We ran N12 on AlBeIrTi (F-43m, No. 216) and found that its V/N is 13.1 Å3/atom.

We ran LDA on Fe<sub>4</sub>NiPt (P6/mmm, No. 191) (-1% isotropic strain within the (0001) plane) and found that its magnetic moment is 1.31 μB/atom.

We ran r²SCAN on L10 IrV and found that its bulk modulus B<sub>0</sub> is 298 GPa.

When PtSSe (P6<sub>3</sub>mc, No. 186) (lattice parameters set to HfSSe values) is calculated with rev-vdW-DF2, the calculated smallest valence-to-conduction band gap at the same k-point is 1.035 eV.

We ran PBEsol+SOC on AgHfTi (I4mm, No. 107) and found that its average DOS within approximately ±0.2 eV of the Fermi level is 0.532 states/eV per atom.

When TaB (Cmcm) (+0.5% biaxial strain in the (001) plane) is calculated with GGA-PBEsol, the V/N is 11.2 Å3/atom. Measurements on unstrained TaB (Cmcm) find a volume of 11.21 Å³/atom (diffraction).

We ran HSE12s on AlCoNiSi<sub>2</sub> (P2<sub>1</sub>/m, No. 11) and found that its calculated band gap E<sub>g</sub> is 0.00 eV.

We ran GAM on AlAsIn<sub>2</sub>N<sub>2</sub> (P3m1, No. 156) (-2% isotropic strain within the (0001) plane) and found that its calculated band gap E<sub>g</sub> is 0.00 eV.